Simulation summary

Within PBEsol, AlV (space group P-6m2, #187) is found to have a softest optical mode frequency at q = 0 (negative if unstable) of 202.8 cm⁻¹.

4H-CSi (under biaxial strain of +1.2% in the (0001) plane) was studied in GFN1-xTB (tight binding), where its energy relative to the unstrained structure equals 4.867 meV/atom and its average in-plane stress (σ_xx + σ_yy)/2 (tensile > 0) equals 5.649 GPa.

Within B3PW91, SiGe3 (space group P-6m2) is found to have a theoretical energy band gap of 1.22 eV.

Within PET-OMAD-S (machine-learned potential), Al2NP (space group R3m, #160) is found to have a G_VRH of 57.81 GPa, a Hill-averaged Young's modulus of 148.5 GPa, an elastic stiffness c11 of 186.1 GPa, an elastic stiffness c12 of 69.36 GPa, an elastic stiffness c13 of 65.79 GPa and an elastic stiffness c33 of 270.8 GPa.

Within rigid-ion Morse (force field), high-temperature clinoenstatite (MgO3Si) (space group C2/c, #15) (+1% [100] uniaxial strain, lateral dimensions fixed) is found to have an energy relative to the unstrained structure of 0.537 meV/atom and a uniaxial stress σ (positive in tension) of 1.532 GPa.

GaInSb2 (space group P3m1, #156) was studied in PW91, where its E_f equals -0.12 eV/atom.

Within PBEsol, Mg4As2S (space group P4/mmm) is found to have an electronic DOS in a window of about ±0.2 eV centered on the Fermi energy of 0.406 states/eV per atom.

Ba2LaCu2TaO8 (space group P4/mmm) was studied in PBE, where its theoretical energy band gap equals 0.00 eV.

Within PBE, CuMg4O5 (space group R-3m, #166) is found to have a net magnetization of 0.10 μ_B/atom.

HfO6Pb2Ti (space group P4/mmm, #123) was studied in PBE, where its reciprocal of the direction-averaged inverse hole effective mass equals 0.437 m_0.

Ti3Ir3GeSi2 (space group P-62m) was studied in PBEsol (remark: doubtful: it includes the strain energy of another functional's geometry), where its E_f equals -0.88 eV/atom.

Within PBE, NSc (space group F-43m, #216) (fixed GaN cell) is found to have an average electronic part of the relative permittivity of 7.079, an orientationally averaged refractive index in the long-wavelength limit of 2.660 and a birefringence (n_e − n_o) of 0.000. Measurements on NSc (Fm-3m) find an electronic permittivity of 8.3 (film, spectroscopic ellipsometry). Measurements on unstrained NSc (Fm-3m) find a refractive index of 2.46.

Within PBEsol, BiCl9SbTl3 (space group P3m1, #156) is found to have a theoretical lowest direct band-gap energy E_dir of 2.648 eV.

Within PET-OMAD-S+D3(BJ) (machine-learned potential), Cs2HgSe (space group Fm-3m, #225) (fixed Cs2HgTe cell) is found to have an incompressibility of 11 GPa.

Within PBEsol, AgInSe2 (space group R-3m, #166) (+2.4% axial strain in the [1-100] direction) is found to have a volume per atom of 21.8 A^3/atom. Experimentally, unstrained AgInSe2 (I-42d) has a volume of 27.27 Å³/atom (diffraction).

Within SevenNet-0 (machine-learned potential), Ba3GaPO7 (space group P63mc) is found to have an E_f of -2.63 eV/atom.